DFT results

W₅As₄ (110) [I4/m], 6.8 Å thick by HSE06 → calculated band gap 0.00 eV
B20 RuGe by r2SCAN0 (remark: doubtful) → calculated widest gap near the Fermi level 1.493 eV, calculated gap between filled and empty levels 1.493 eV; vs experimental value: band gap 0.15 eV (B20 cubic, ceramic, electrical resistivity)
Au2CuPbTe4 [Fmm2] by PBEsol → density of states within about 0.4 eV of the Fermi level 0.527 states/eV per atom
ordered In₀.₂Ga₀.₄Al₀.₄N (110) [I4mm], 6.4 Å thick by LDA → electron affinity 4.64 eV
BaAu4As2 [C2/m], (100) surface, 12.0 Å film by HSE06 → work function 3.95 eV
Ca₈Pt₅Au [I4̄], strontium substitutional on calcium (SrCa) (3-fold site), 1 in every 16 substituted by r²SCAN → density of states within about 0.4 eV of the Fermi level 0.384 states/eV per atom
ScZrRh2 [Fm-3m], (110) surface, 6.8 Å film by HSEsol (remark: doubtful: it includes the strain energy of another functional's geometry) → surface energy 1.76 J/m²
Sn₃Si₂CGe₄ [C2] by PET-MAD-S 1.6 (machine-learned potential) → volume 22.3 Å³ per atom
MgZnS2 [Cm] by HSE06 → hole mass (harmonic mean over directions) 0.566 m_e
CaFe₂Al₃ [Cmcm], neutral interstitial nitrogen atom (Nᵢ), 24 atoms per supercell by HSE06 → density of states within about 0.4 eV of the Fermi level 0.310 states/eV per atom, spin polarisation near the Fermi level -7.93 %, net spin moment of the cell 17.68 μB, largest spin moment on one atom 2.558 μB
MoPt₂ (110) [Immm], 11.3 Å thick by r2SCAN+SOC → work function 5.29 eV
Zr3Ta4C7 [C2/m], Ti substituting for Zr (site 1 of 2), 1 in 9 by HSE12 → density of states within about 0.4 eV of the Fermi level 0.198 states/eV per atom
In₂Te₅ [Cmc2₁] by BEEF-vdW → calculated band gap 0.90 eV
PtAgCu₂ [P4/mmm] by EV93 → density of states within about 0.4 eV of the Fermi level 0.405 states/eV per atom
TiAg₃Zn₁₂ [P4/mmm], cadmium substitutional on silver (CdAg) (site 1 of 2), 1 in every 6 substituted by HSE06 → density of states within about 0.4 eV of the Fermi level 0.250 states/eV per atom
Ag₂HgGeS₃Se (010) [Cm], 15.9 Å thick by HSE06 → electron affinity 4.95 eV